Computed values

Li5AgIn2Al4Se12 (space group I-4, #82) by MACE-MPA-0 (machine-learned potential) => cell volume per atom 25.1 Å³/atom
ytterbium silver silicide (YbAg2Si2) (space group Fmmm, #69) by HSE06 => cell volume per atom 19.1 Å³/atom
magnesium zinc sulfide (MgZn2S3) (space group P3m1, #156) by LDA => cell volume per atom 20.0 Å³/atom
rubidium chromium fluoride (Rb2CrF5) (space group P4/mmm, #123) by PBEsol => cell volume per atom 18.5 Å³/atom [measured: Rb2CrF5 (Pnma): volume = 16.11 Å³/atom (diffraction)]